DFT (LDA) run on CSi (space group I-4m2), biaxially strained by +1% in the (001) plane finished: computed maximum gap around the Fermi energy = 1.134 eV, computed occupied-unoccupied gap = 1.134 eV; vs expt.: unstrained CSi (6H, P63mc): band gap 3.0 eV (300 K)
DFT-PBE run on MoSe4W (space group P-6m2), neutral selenium monovacancy (next to 3 Mo), 24-site supercell finished: computed maximum gap around the Fermi energy = 0.206 eV, computed occupied-unoccupied gap = 0.206 eV; vs expt.: Mo0.5W0.5Se2 (monolayer, P63/mmc): optical gap 1.65 eV (monolayer, 12 K, photoluminescence)
DFT-PBE run on perovskite CdCsF3, oxygen dopant on a fluorine site, doped with 4.17% oxygen finished: computed maximum gap around the Fermi energy = 2.959 eV, computed occupied-unoccupied gap = 0.000 eV
DFT-PBE run on BaO3Ti (space group Pm), neutral hydrogen interstitial defect, 30-site supercell finished: computed maximum gap around the Fermi energy = 1.970 eV, computed occupied-unoccupied gap = 0.000 eV; vs expt.: undoped BaO3Ti (tetragonal, P4mm): band gap 3.3 eV
revPBE+D3(BJ) run on As4Cl3P3 (space group Pc) finished: computed maximum gap around the Fermi energy = 0.743 eV, computed occupied-unoccupied gap = 0.743 eV
HSE06@PBE run on Ge2O8PbSi (space group C2), nitrogen dopant on an oxygen site (site 4 of 4), doped with 12.5% nitrogen (remark: doubtful) finished: computed maximum gap around the Fermi energy = 2.737 eV
DFT-PBE run on GeSi (space group Imm2), neutral silicon monovacancy (site 4 of 5), 50-site supercell finished: computed maximum gap around the Fermi energy = 0.231 eV, computed occupied-unoccupied gap = 0.000 eV; vs expt.: Si0.5Ge0.5 (alloy, amorphous): optical gap 1.45 eV (film, hydrogenated a-Si,Ge:H, about 50 at.% Ge, glow discharge, Tauc plot)
DFT-r2SCAN run on In2S4Zn (space group I-4) finished: computed maximum gap around the Fermi energy = 2.095 eV, computed occupied-unoccupied gap = 2.095 eV; vs expt.: In2S4Zn (hexagonal, P63mc): band gap 2.4 eV (powder, UV-vis diffuse reflectance)
DFT-PBEsol run on Mg2O4Si (space group P-3m1) finished: computed maximum gap around the Fermi energy = 4.679 eV, computed occupied-unoccupied gap = 4.679 eV; vs expt.: Mg2O4Si (forsterite, Pnma): band gap 8.4 eV (single crystal)
PBE+D3 run on Br2HMgRb (space group Pmmm) finished: computed maximum gap around the Fermi energy = 4.098 eV, computed occupied-unoccupied gap = 4.098 eV
DFT-PBEsol run on zinc-blende AlP, mercury dopant on an aluminum site, 1 of 16 replaced finished: computed maximum gap around the Fermi energy = 1.392 eV, computed occupied-unoccupied gap = 0.000 eV; vs expt.: undoped AlP (F-43m): band gap 2.45 eV (300 K)
PBE+D3(BJ) run on beta-InSe, cadmium dopant on an indium site, doped at 1 in 16, biaxially strained by -4.5% in the (0001) plane (remark: doubtful: the moment doesn't fit the electron count, so bands are partly filled on this k-mesh) finished: computed maximum gap around the Fermi energy = 0.928 eV, computed occupied-unoccupied gap = 0.000 eV; vs expt.: undoped InSe (P63/mmc): band gap 1.28 eV
DFT (LDA) run on Ge3N4 (space group I-43d) finished: computed maximum gap around the Fermi energy = 1.895 eV, computed occupied-unoccupied gap = 1.895 eV
r²SCAN+rVV10 run on O7Si2SnZn (space group C2), antimony dopant on a silicon site, 1 of 6 replaced finished: computed maximum gap around the Fermi energy = 2.253 eV, computed occupied-unoccupied gap = 0.018 eV
DFT-PBE run on Pb2S2SnTe (space group P3m1), bismuth dopant on a sulfur site (next to 6 Pb), 1 of 8 replaced finished: computed maximum gap around the Fermi energy = 0.215 eV, computed occupied-unoccupied gap = 0.000 eV
PBE+D3(BJ) run on MoS3SeW (space group P3m1) finished: computed maximum gap around the Fermi energy = 0.756 eV, computed occupied-unoccupied gap = 0.756 eV
DFT-r2SCAN run on Bi2Sb2SeTe5 (space group P1) finished: computed maximum gap around the Fermi energy = 0.683 eV, computed occupied-unoccupied gap = 0.683 eV
HSE06@PBE run on Li2In2SeS3 (space group C2) finished: computed maximum gap around the Fermi energy = 2.973 eV, computed occupied-unoccupied gap = 2.973 eV
DFT-PBEsol run on AgGaTe2 (space group I-42d) finished: computed maximum gap around the Fermi energy = 0.270 eV, computed occupied-unoccupied gap = 0.270 eV; vs expt.: band gap 1.32 eV
DFT-PBE run on CsF6SnTl (space group P3m1), neutral fluorine monovacancy (1-fold site), 27-site supercell finished: computed maximum gap around the Fermi energy = 2.337 eV, computed occupied-unoccupied gap = 0.749 eV
r²SCAN+rVV10 run on O2Ti-II, neutral hydrogen interstitial defect, 24-site supercell finished: computed maximum gap around the Fermi energy = 3.054 eV, computed occupied-unoccupied gap = 0.000 eV; vs expt.: O2Ti (Pbcn): band gap 3.18 eV (powder, nanostructure, valence-loss EELS and UV-VIS diffuse reflectance)
DFT-HSE06 run on K3NbO9Ta2 (space group P4/mmm), neutral oxygen monovacancy (site 2 of 4), 30-site supercell (remark: doubtful: the moment doesn't fit the electron count, so bands are partly filled on this k-mesh) finished: computed maximum gap around the Fermi energy = 2.815 eV, computed occupied-unoccupied gap = 0.000 eV, total magnetic moment per cell = 1.494 μ_B, maximum local spin moment = 0.197 μ_B
HSE06+D4 run on monoclinic GaInO3 finished: computed maximum gap around the Fermi energy = 3.133 eV, computed occupied-unoccupied gap = 3.133 eV; vs expt.: band gap 3.3 eV (β-Ga2O3 type, approximate)
GFN1-xTB (tight binding) run on rock-salt AgCl (space group Fm-3m), bromine dopant on a chlorine site, 1 of 16 replaced finished: computed maximum gap around the Fermi energy = 1.786 eV, computed occupied-unoccupied gap = 1.786 eV; vs expt.: undoped AgCl (rock-salt, Fm-3m): band gap 3.2 eV (300 K, indirect)